First-principles data

With optB86b-vdW, we obtain for ZrMnO$_3$ (space group #148) a largest spin moment on one atom of 4.380 μB.
Calculations on GeCrTe$_3$ (space group #148) with DFT (LDA) yield a largest spin moment on one atom of 3.429 μB. Experiment gives GeCrTe3 (R-3) an ordered moment of 3 μB (layered van der Waals crystal, ferromagnetic, single crystal, for Cr, 10 K, magnetization).
Calculations on ilmenite-type NiMnO$_3$ with PBEsol+U (remark: not the ground state) yield a largest spin moment on one atom of 3.153 μB. When NiMnO3 (R-3) is measured, the ordered moment is 2.2 μB (for Mn, neutron diffraction).
Calculations on the B$_{\mathrm{Ge}}$ defect (site 2 of 2) in ordered Sn$_{0.25}$Ge$_{0.5}$Si$_{0.25}$O$_2$ (space group #44) (doped with 16.7% boron) with SCAN yield a largest spin moment on one atom of 0.687 μB.
With DFT-PBEsol, we obtain for the (11-20) surface of CsVBr3 (space group P63/mmc) (11.2 Å film) (remark: not the ground state) a largest spin moment on one atom of 2.415 μB.
With r2SCAN+rVV10, we obtain for CrSBr (space group #59) a largest spin moment on one atom of 3.013 μB. Experimentally, it has an ordered moment of 3.09 μB (orthorhombic FeOCl-type, for Cr, 1.8 K, neutron powder diffraction).
With DFT-PBE, we obtain for the Sb$_{\mathrm{Si}}$ defect in SnZnSi$_2$O$_7$ (space group #5) (substituted fraction x = 1/6) a largest spin moment on one atom of 0.214 μB.
With PBEsol+U, we obtain for AlFeLa$_2$O$_6$ (space group #148) a largest spin moment on one atom of 4.196 μB.
With DFT (LDA), we obtain for the (11-20) CrNaS$_2$ surface (space group #164) (3.5 Å slab) a largest spin moment on one atom of 2.770 μB.
Calculations on N substituting for O (next to 2 Ge and 1 Ti) in TiGeO4 (space group Cmmm) (25% N) with DFT (r2SCAN) (remark: doubtful) yield a largest spin moment on one atom of 0.613 μB.
With DFT-PBE, we obtain for the (110) cubic FeVSb surface (8.2 Å slab) (remark: doubtful) a largest spin moment on one atom of 1.427 μB.
Calculations on alpha-MoCl$_3$ with rVV10 yield a largest spin moment on one atom of 1.260 μB.
Calculations on the C$_{\mathrm{N}}$ defect (next to 1 Al and 4 Sc) in Al$_2$ScN$_3$ (space group #164) (substituted fraction x = 1/18) with BLYP yield a largest spin moment on one atom of 0.360 μB.
Calculations on the P$_{\mathrm{O}}$ defect (next to 1 Cd and 3 Zn) in ordered Cd$_{0.5}$Zn$_{0.5}$O (space group #160) (doped with 7.14% phosphorus) with PBE+D3(BJ) yield a largest spin moment on one atom of 0.486 μB.
Calculations on a neutral As vacancy in Al2PAs (space group P3m1) (under +1.2% of biaxial strain in the (0001) plane, 36-atom cell) with hybrid DFT (HSE06) yield a largest spin moment on one atom of 0.118 μB.
Calculations on a neutral V-on-Zn antisite in ZnV2O6 (space group C2) (36-atom cell) with DFT-PBEsol (remark: doubtful) yield a largest spin moment on one atom of 1.494 μB.
Calculations on FeSr$_2$O$_3$Cl (space group #129) with HSEsol (remark: not the ground state) yield a largest spin moment on one atom of 3.868 μB. Measurements on it find an ordered moment of 3.93 μB (for Fe, at 4 K, by neutron diffraction, on a powder).
Calculations on Sc3Hf2ZrFeTe2 (space group Amm2) with DFT-PBE (remark: doubtful) yield a largest spin moment on one atom of 0.411 μB.
With vdW-DF-C09, we obtain for the (100) AlFeF$_5$ surface (space group #71) (5.4 Å slab) a largest spin moment on one atom of 3.725 μB.
Calculations on a freestanding sheet of orthorhombic CrI$_2$ (N = 4 layers) with r2SCAN+rVV10 yield a largest spin moment on one atom of 3.838 μB.
With DFT-PBEsol, we obtain for a sheet of MnPS3 (remark: not the ground state) a largest spin moment on one atom of 4.147 μB.
Calculations on FeBi$_2$ScO$_6$ (space group #146) with AM05+U (remark: not the ground state) yield a largest spin moment on one atom of 4.259 μB.
Calculations on the (010) MnCa$_3$O$_4$ surface (space group #12) (5.0 Å slab) with PBE+U yield a largest spin moment on one atom of 4.471 μB.
With DFT (r2SCAN), we obtain for Cd$_4$Sc$_4$In$_4$O$_{15}$N (space group #160) a largest spin moment on one atom of 0.614 μB.